Benchmark for Li2S (Fm-3m)

Formation energy
- calculated, DFT-LDA: -1.428 eV/atom
- calculated, HSE06+D3: -1.566 eV/atom
- lab: -441.4 kJ/mol, or -1.525 eV/atom (formation enthalpy, 298.15 K)
- lab: -440 kJ/mol, or -1.52 eV/atom (formation enthalpy, 298 K, thermochemical tables)
- lab: -446.6 kJ/mol, or -1.543 eV/atom (formation enthalpy, 298 K)

Density
- calculated, HSE06+D3: 1.81 g/cm³
- calculated, DFT-LDA: 1.764 g/cm³
- lab: 1.63 g/cm³ (fluorite, X-ray)
- lab: 1.64 g/cm³
- lab: 1.66 g/cm³

Lattice constant a
- calculated, DFT-LDA: 5.572 Å
- lab: 5.71 Å (fluorite, X-ray diffraction)
- lab: 5.719 Å (fluorite)
- lab: 5.708 Å (antifluorite)

Highest zone-center phonon (calculated without LO-TO splitting)
- calculated, PBE+D3(BJ): 407 cm⁻¹
- calculated, PBEsol+D3(BJ): 432.9 cm⁻¹
- calculated, PET-OMat-S (machine-learned potential): 373.9 cm⁻¹
- calculated, DFT-LDA: 400.1 cm⁻¹
- lab: 373 cm⁻¹ (powder, Raman spectroscopy)

Volume
- calculated, DFT-LDA: 14.37 Å³/atom
- calculated, PET-OMat-S (machine-learned potential): 15.41 Å³/atom
- calculated, HSE06+D3: 14.07 Å³/atom
- calculated, PBE+D3(BJ): 14.39 Å³/atom
- calculated, PBEsol+D3(BJ): 14.62 Å³/atom
- lab: 15.62 Å³/atom (diffraction)